Computed values

DFT-r2SCAN predicts that magnesium fluorosilicate in R-3 has a volume of 11.2 A^3/atom.
DFT-r2SCAN predicts that ErCrF6 in Fm-3m has a volume of 16.5 A^3/atom.
DFT-r2SCAN predicts that RuAsTe in P21/c has a volume of 19.9 A^3/atom.
DFT-r2SCAN gives Al2GeO5 in Cmcm a volume of 9.8 A^3/atom.
r2SCAN+rVV10 gives chalcopyrite lithium thioindate a volume of 22.5 A^3/atom. As measured, LiInS2 (Pna21) has a volume of 22.43 Å³/atom (diffraction).
DFT-r2SCAN predicts that Hf2Mn in Fd-3m has a volume of 19.1 A^3/atom.
DFT-r2SCAN predicts that Tb2W2C3 in C2/m has a volume of 14.9 A^3/atom.
r2SCAN+rVV10 predicts that 1T-germanium disulfide has a volume of 19.8 A^3/atom. When GeS2 (I-42d) is measured, the volume is 22.88 Å³/atom (diffraction).
DFT-r2SCAN predicts that Fe5Co6Al in Immm has a volume of 11.4 A^3/atom.
DFT-r2SCAN gives rocksalt barium sulfide a volume of 33.2 A^3/atom. In the lab, it shows a volume of 32.58 Å³/atom (diffraction).
DFT-r2SCAN gives maximum microcline (KAlSi3O8) a volume of 14.0 A^3/atom.
DFT-r2SCAN predicts that Ba2MgC6O6N6 in R-3 has a volume of 11.4 A^3/atom. Measurements on it find a volume of 11.37 Å³/atom (153 K, diffraction).
DFT-r2SCAN predicts that Na2PdH4 in I4/mmm has a volume of 12.9 A^3/atom.
DFT-r2SCAN gives CaLaMgSbO6 in P21 (no spin) a volume of 12.3 A^3/atom.
DFT-r2SCAN gives Pb2MoO5 in C2/m a volume of 17.5 A^3/atom. In the lab, it shows a volume of 16.98 Å³/atom (diffraction).
DFT-HSE06 predicts that Cd3Te2Se in Cc has a volume of 33.1 A^3/atom.
DFT-r2SCAN gives SrZrP2 in R-3m a volume of 23.1 A^3/atom.
DFT-HSE06 gives MgCrVO4 in Imma a volume of 10.5 A^3/atom.
DFT-r2SCAN gives Li2Sr2Nb3O10 in I4/mmm a volume of 12.2 A^3/atom.
DFT-r2SCAN predicts that SrInF5 in C2/c has a volume of 12.7 A^3/atom.
DFT-r2SCAN gives CaGa2SnN4 in I-42m a volume of 13.8 A^3/atom.
DFT-r2SCAN gives Ga2GeTe in I-42d a volume of 26.5 A^3/atom.
DFT-r2SCAN gives Ba3SnRuO7 in I4mm a volume of 14.9 A^3/atom.
r2SCAN+U predicts that KV3O7 in Pmmn has a volume of 14.6 A^3/atom.